Computed values

- β-gallium sesquioxide(100) surface (C2/m), 18.2 Å film: rSCAN conduction band minimum below the vacuum level 4.9 eV [experiment: electron affinity = 4 eV (single crystal, (100) face, photoemission spectroscopy)]
- Co4SiGe3 (R3), Bi incorporated on the Si sublattice (Bi_Si), 1 in 4: DFT-PBE a-axis lattice constant 6.572 angstrom, unit-cell edge length c 8.065 angstrom, ⟨d_NN⟩ (dopant site, 13-fold coordination) 2.788 angstrom, change in cell volume per atom 4.275 %
- hafnium zirconate(010) surface (P2_1/m), 5.4 Å film: DFT (LDA) conduction band minimum below the vacuum level 3.0 eV
- PtSnS4 (P3m1): DFT (LDA) calculated largest eigenvalue gap in the neighborhood of the Fermi level 0.539 eV, calculated occupied-unoccupied gap 0.539 eV
- Na2PdC2 (P-3m1), (11-20) surface, 8.9 Å film: DFT (r2SCAN) conduction band minimum below the vacuum level 2.9 eV
- GaAl2In3Se6, freestanding sheet: DFT-PBEsol (remark: doubtful) E_vac − E_VBM 6.1 eV
- alpha-PbO2-type GeO2 (Pbcn): PBE+D3(BJ) calculated bandgap energy 1.8 eV [experiment: GeO2 (rutile, P42/mnm): band gap = 4.68 eV]
- calcium chromate(VI) (I4_1/amd): DFT-PBE average ε_∞ 3.553
- RuVN(100) surface (I-4m2), 4.0 Å film: DFT-PBE γ_surf 1.6 J/m2
- TaLi2SbO6 (R3), neutral Sb vacancy (V_Sb), 40-atom cell: AM05 total spin magnetic moment of the cell 5 μ_B, largest on-site spin moment 0.879 μ_B
- cubic strontium dichloride: DFT-PBEsol calculated direct band gap 5.341 eV [experiment: band gap = 7.5 eV (Cl K and L2)]
- orthorhombic zinc germanium dinitride(010) surface, 13.0 Å film: DFT-PBE average nearest-neighbour interatomic distance 1.891 angstrom, z_max − z_min of the slab's atomic positions 11.74 angstrom, minimum nearest-neighbour distance 1.774 angstrom
- GaMg6LiO8 (P4/mmm), Au incorporated on the Mg sublattice (Au_Mg) (site 2 of 3), 1 in 12: r2SCAN0 (remark: doubtful) calculated largest eigenvalue gap in the neighborhood of the Fermi level 2.351 eV
- NbMoN2 (P-6m2): PET-OMat-S (machine-learned potential) bulk elastic modulus 318 GPa
- Al2NP (R3m), In substituting for Al (4-fold site), 1 in 14: PET-OMAD-S (machine-learned potential) (remark: doubtful: it includes the strain energy of another functional's geometry) substitution energy 2.0 eV
- scheelite-type BaWO4 (I41/a), (001) surface, 12.9 Å film: HSE06@PBE E_vac − E_VBM 8.2 eV